First-principles data

According to r²SCAN, tetragonal BaPtCdGa₂ [I4̄m2, no. 119] (under uniaxial strain of -1.5% in the [110] direction) has a volume of 23 Å3/atom.
According to r²SCAN+D3(BJ)-ATM, tetragonal Sr₅Ag [P4/mmm, no. 123] has a volume of 46 Å3/atom.
At the r²SCAN level, TaWMoN3 [R3] (+1.5% uniaxial strain along [0001]) shows a volume of 10 Å3/atom.
At the SevenNet-0 (machine-learned potential) level, Fe11Si [Cmmm] (at 6 GPa) shows a volume of 11 Å3/atom.
According to r²SCAN, Sb4Se3 [R-3m] has a volume of 30 Å3/atom.
According to HSE06+D3(BJ), 1T-niobium diselenide [P3̄m1, no. 164] (under uniaxial strain of +1.2% in the [112̄0] direction) has a volume of 20 Å3/atom. Experiment gives unstrained NbSe2 (P-6m2) a volume of 21.56 Å³/atom (diffraction).
According to rev-vdW-DF2, NbMo3Se6Te2 [P3m1] (at 4 GPa) has a volume of 20 Å3/atom.
At the MACE-MPA-0 (machine-learned potential) level, tetragonal CuGe₄Se₃Te₂ [I4mm, no. 107] shows a volume of 24 Å3/atom.
According to Stillinger-Weber (force field), monoclinic Zn₃CdHgSeTe₄ [Pm, no. 6] has a volume of 29 Å3/atom.
According to GGA-PBEsol, rhombohedral HgZn₃S₃Te [R3m, no. 160] (-0.8% (0001) biaxial strain) has a volume of 22 Å3/atom.
According to MACE-MPA-0 (machine-learned potential), TaNb3As4Se4 [C2] (at 5 GPa) has a volume of 18 Å3/atom.
At the GGA-PBEsol level, monoclinic Ge₄Si₅C₃ [Pm, no. 6] (at 4 gigapascals) shows a volume of 15 Å3/atom.